According to PBE+D3(BJ), Fe4S3Te (P4mm) (+1% biaxial strain in the (001) plane) has a calculated band gap of 0.00 eV. At the r2SCAN+D3(BJ) level, a sheet of Ga4SeS5 shows an ionization potential of 6.12 eV. According to DFT-PBE, CoCuPt2 (P-6m2) has a cell volume per atom of 13.8 Å^3/atom. At the DFT-PBEsol level, a sheet of TaMoTe4 shows an average distance from each atom to its closest neighbor of 2.729 angstrom, a thickness excluding van der Waals radii of 3.802 angstrom, a length of lattice vector a of 3.539 angstrom, a b-axis length of 6.125 angstrom and a mean distance between the tantalum site and the 6 closest atoms of 2.773 angstrom. According to GLLB-SC, MgO4Zn3 (Cc) (biaxial ε_∥ = -3%, (001) plane) has an electron band mass of 0.30 m_e. At the DFT-PBE level, HgIn (R-3m) shows a density of states within about 0.2 eV of the Fermi energy of 0.425 states/eV per atom and a mean Fermi speed of 11.99 10⁵ m/s. At the WC level, Al3As2Sb (P3m1) (biaxial ε_∥ = -1%, (0001) plane) shows a m_h* (harmonic average over directions) of 0.307 m_e. At the SevenNet-l3i5 (machine-learned potential) level, Au2InPdSn4 (P2/m) (biaxial ε_∥ = +1.5%, (001) plane) shows a cell volume per atom of 24.6 Å^3/atom. According to vdW-DF-cx, ZnTlGaO4 (R3m) (+1% uniaxial strain along [11-20]) has an electron band mass of 0.11 m_e. At the DFT-PBE level, KNa2Se3 (Amm2) shows a volumetric mass density of 2.988 g cm⁻³, an average distance from each atom to its closest neighbor of 2.787 angstrom, a length of lattice vector a of 5.872 angstrom, a b-axis length of 14.47 angstrom, a c lattice constant of 8.425 angstrom and a mean distance between the Se site and its first-shell neighbors of 2.448 angstrom. According to DFT-r2SCAN, CSi (P3m1) has a density of states within about 0.2 eV of the Fermi energy of 0.158 states/eV per atom. According to DFT-PBE, CdHgS4Zn2 (P3m1) (P3m1 site ordering, fraction of unlike pairs = 30%) (remark: doubtful: it includes the strain energy of another functional's geometry) has a formation energy of -0.58 eV/atom. According to PW91, Al2NiTa (I4/mmm) (at the lattice parameters of TaNiGa2) has a net magnetic moment μ of 0.00 Bohr magnetons per atom. At the DFT-PBEsol level, Ge2HfO8Ti (C2/m) (biaxial ε_∥ = +2%, (010) plane) shows an electron band mass of 0.45 m_e. At the PET-OMat-S (machine-learned potential) level, O2PbSeZr (P4/mmm) (at 6 GPa) shows a cell volume per atom of 18.2 Å^3/atom. At the SevenNet-0 (machine-learned potential) level, MgBi2TiO6 (R-3) shows a cell volume per atom of 12.8 Å^3/atom. According to rev-vdW-DF2, N2NbV (Pmma) (biaxial ε_∥ = +0.5%, (010) plane) has a density of states within about 0.2 eV of the Fermi energy of 0.308 states/eV per atom. According to MACE-MPA-0 (machine-learned potential), LiMgPtSn (F-43m) has a longitudinal acoustic velocity (polycrystalline average) of 3.923 km/s, a v_t (polycrystal) of 2.018 km/s and a Debye temperature derived from elastic moduli of 261.2 K. At the DFT-HSE06 level, a sheet of Pt3SSe5 (remark: doubtful) shows a conduction band minimum below the vacuum level of 4.05 eV. At the PET-MAD-S 1.6 (machine-learned potential) level, AlB2-type B2Y (P6/mmm) shows a bulk modulus K of 138 GPa. According to MACE-MPA-0+D3(BJ) (machine-learned potential), HfO8Zr3 (Pmm2) has a cell volume per atom of 13.0 Å^3/atom. At the DFT-PBEsol level, zinc-blende FeN (F-43m) (biaxial ε_∥ = -1.2%, (001) plane) shows a cell volume per atom of 9.1 Å^3/atom. As measured, unstrained FeN (F-43m) has a volume of 9.99 Å³/atom (diffraction). At the PET-OMat-S (machine-learned potential) level, high tridymite (O2Si) ([1-100]–[11-20] shear strain: +4.5%) shows an elastic strain energy of 5.543 meV/atom and a shear stress component of 2.286 GPa. According to revPBE, NiPt (P3m1) (ferromagnetic order) has a density of states within about 0.4 eV of the Fermi energy of 1.486 states/eV per atom, a DOS spin polarization near E_F of -54.24 % and a maximum site-projected spin moment of 0.838 Bohr magnetons. When Ni0.5Pt0.5 (alloy, Fm-3m) is measured, the ordered moment is 0.28 μB (for Ni, magnetic diffuse neutron scattering). At the PET-OMat-S (machine-learned potential) level, CaCdF4 (R-3m) (+0.75% biaxial strain in the (10-10) plane) shows an elastic strain energy of 0.525 meV/atom and an avg. in-plane stress (+ = tension) of 0.820 GPa. At the DFT-PBEsol level, AlBNAs (R3m) (-0.75% biaxial strain in the (10-10) plane) shows an out-of-plane strain normal to (10-10) of 0.305 %. According to DFT-PBE, C2GeTi4Zn (P-6m2) (biaxial ε_∥ = +1%, (10-10) plane) has a density of states within about 0.2 eV of the Fermi energy of 0.495 states/eV per atom, an elastic strain energy of 2.263 meV/atom and an avg. in-plane stress (+ = tension) of 2.915 GPa. At the DFT-PBE level, erniggliite (As2S6SnTl2) (biaxial ε_∥ = -2.4%, (0001) plane) shows a cell volume per atom of 26.4 Å^3/atom. In experiments on unstrained As2S6SnTl2 (P-3), the volume is 25.17 Å³/atom (diffraction). At the DFT-PBE level, BaSnO2 (R3m) shows a m_h* (harmonic average over directions) of 1.122 m_e. According to RPBE, zinc-blende AsGa (F-43m) (uniaxial [110] strain of +3%) has an elastic strain energy of 7.835 meV/atom and a uniaxial stress (+ tensile, − compressive) of 2.654 GPa. According to DFT-PBEsol, H4Pb (Cmcm) (at the lattice parameters of SnH4) has an average distance from each atom to its closest neighbor of 1.097 angstrom and a mean distance between the lead site and the 3 closest atoms of 2.658 angstrom. According to DFT (LDA), MgHgSe2 (R3m) (+2% biaxial strain in the (10-10) plane) has an elastic strain energy of 4.355 meV/atom and an avg. in-plane stress (+ = tension) of 1.324 GPa.